At the GFN1-xTB (tight binding) level, wurtzite gallium arsenide (P6₃mc, No. 186) shows a G_Hill of 28.40 GPa, an isotropic Young's modulus in the Voigt–Reuss–Hill (VRH) scheme of 72.52 GPa, an elastic stiffness constant C11 of 95.50 GPa, an elastic stiffness constant C12 of 36.29 GPa, an elastic stiffness constant C13 of 26.42 GPa and an elastic stiffness constant C33 of 118.2 GPa. In experiments on GaAs (F-43m), the Young's modulus is 117 GPa. In experiments on GaAs (zincblende, F-43m), the shear modulus is 48.8 GPa (isotropic polycrystal average).

According to vdW-DF-cx, AuAlNCl (R3m, No. 160) has an atomic volume of 19.2 Å³ per atom.

At the PBE level, NbTa₅IrPt (Pmm2, No. 25) shows a ΔHf of -0.45 eV per atom.

According to LDA, Zn8SSe4Te3 (P3m1) (remark: doubtful: the gap is so narrow that the bands may be inverted) has an electron effective mass of 0.07 m₀.

According to PBE, In₄As₃Sb (Amm2, No. 38) (-1.5% biaxial strain in the (001) plane) has an atomic volume of 30.7 Å³ per atom.

According to PBE, TiGeO₄ (Cmmm, No. 65) has an atomic volume of 10.2 Å³ per atom.

According to PBEsol, Fe₂Co₃Pt₇Mn₂ (P4mm, No. 99) has an atomic volume of 13.4 Å³ per atom.

According to PBE+D3, Sn₃ZnO₄ (Pmm2, No. 25) (+1% biaxial strain in the (001) plane) has an energy relative to the unstrained structure of 1.565 meV atom⁻¹ and an average in-plane stress (σxx + σyy)/2 (tensile > 0) of 1.413 GPa.

At the MACE-MPA-0 (machine-learned potential) level, CrTi₂TaC₄ (Cmmm, No. 65) (+2% uniaxial strain along [001], other dimensions held) shows an energy relative to the unstrained structure of 6.289 meV atom⁻¹ and a longitudinal stress in uniaxial tension (+) or compression (−) of 9.964 GPa.

At the PBE level, MoReTe₄ (P6̄m2, No. 187) shows a magnetization M of 0.01 μB per atom.

At the PBEsol level, LaScAl₂O₆ (R32, No. 155) shows an electron effective mass of 2.07 m₀.

According to rVV10, Ge₂VBiS₅ (P3m1, No. 156) (at 1.5 GPa) has an atomic volume of 21.1 Å³ per atom.

According to PET-OMAD-S (machine-learned potential), In₄B₂P₅As (Pm, No. 6) has a G_Hill of 41.49 GPa and an isotropic Young's modulus in the Voigt–Reuss–Hill (VRH) scheme of 106.2 GPa.

According to PBE, HfTaV4 (R-3m) (-4.5% biaxial strain in the (11-20) plane, other dimensions held) has an energy relative to the unstrained structure of 76.14 meV atom⁻¹ and an average in-plane stress (σxx + σyy)/2 (tensile > 0) of -19.16 GPa.

According to RPBE, Ba₃Ti₂SnO₉ (Cmm2, No. 35) has a ΔHf of -2.73 eV per atom.

According to LDA, LaFe₂Ge₂ (I4/mmm, No. 139) has an average DOS within approximately ±0.2 eV of the Fermi level of 0.776 states/eV per atom.

According to rSCAN, a freestanding sheet of SnSb₂S₂Te₂ (+4% biaxial strain in its plane) (remark: doubtful) has an electron affinity (EA) of 5.22 eV.

According to r2SCAN, Cr₃Ru₃P₂ (Pm, No. 6) has a calculated energy band gap of 0.00 eV.

At the SevenNet-l3i5 (machine-learned potential) level, selenium dioxide (P4₁2₁2, No. 92) shows an atomic volume of 16.2 Å³ per atom. Experiment gives SeO2 (P42/mbc) a volume of 14.75 Å³/atom (286 K, diffraction).

At the LDA level, MnFe2 (P-3m1) (-1.5% biaxial strain in the (0001) plane) shows an atomic volume of 9.6 Å³ per atom.

According to PBEsol, Fe₂CoNi (P6̄m2, No. 187) (+2% biaxial strain in the (11-20) plane) has an average DOS within approximately ±0.2 eV of the Fermi level of 1.245 states/eV per atom, an avg. Fermi velocity vF of 2.386 10⁵ m/s, a spin polarization near the Fermi level of -35.12 %, a maximum atom-resolved spin moment of 2.230 Bohr magnetons, an energy relative to the unstrained structure of 3.460 meV atom⁻¹ and an average in-plane stress (σxx + σyy)/2 (tensile > 0) of 3.694 GPa.

At the r2SCAN level, LaYAl₂O₆ (P4/mmm, No. 123) shows an orientationally averaged effective hole mass (harmonic average) of 1.278 m₀.

At the PBE level, monoclinic zirconia (P2₁/c, No. 14) (+1.6% biaxial strain in the (100) plane, other dimensions held) shows an average nearest-neighbour interatomic distance of 2.103 angstrom, a d_min(Zr–first shell) of 2.070 angstrom and a maximum distance from Zr to its first-shell neighbors of 2.383 angstrom.

According to MACE-MPA-0 (machine-learned potential), ZnSnO3 (C2/m) has a lowest zone-center optical phonon frequency (negative if imaginary) of 71.79 cm⁻¹.

According to HSE03, a freestanding sheet of titanium disulfide has a calculated Eg^dir of 0.941 eV.

According to rev-vdW-DF2, B₈N₇P (Fmm2, No. 42) has a calculated energy band gap of 2.08 eV.

At the SevenNet-0 (machine-learned potential) level, magnesium niobate (Cmmm, No. 65) shows a G_Hill of 70.87 GPa, an isotropic Young's modulus in the Voigt–Reuss–Hill (VRH) scheme of 185.4 GPa and an energy relative to the P42/mnm ordering of 28.80 meV atom⁻¹.

According to PBEsol, gamma-silicon nitride (+0.8% biaxial strain in the (001) plane) has a theoretical density of 3.978 g/cm³, an average nearest-neighbour interatomic distance of 1.808 angstrom, a d_min(N–first shell) of 1.782 angstrom, a maximum distance from N to its first-shell neighbors of 1.891 angstrom and a strain along the (001) plane normal of -0.569 %. Experimentally, unstrained Si3N4 (γ, spinel, Fd-3m) has a density of 4.03 g/cm³.

At the HSE06 level, a freestanding sheet of ZrTiS₆ (+1.5% biaxial strain in its plane) shows a calculated Eg^dir of 1.583 eV.

According to PBE, a sheet of ZrS2 (-1% biaxial strain in its plane) has an energy relative to the unstrained structure of 2.712 meV atom⁻¹ and a mean in-plane stress (σxx + σyy)/2 (negative in compression) of -0.942 N/m.

According to SCAN, hafnium germanate (P4̄m2, No. 115) has an electron effective mass of 0.29 m₀.

At the PET-OMat-S+D3(BJ) (machine-learned potential) level, Cd₄SSe₂Te (Pm, No. 6) shows an atomic volume of 29.2 Å³ per atom.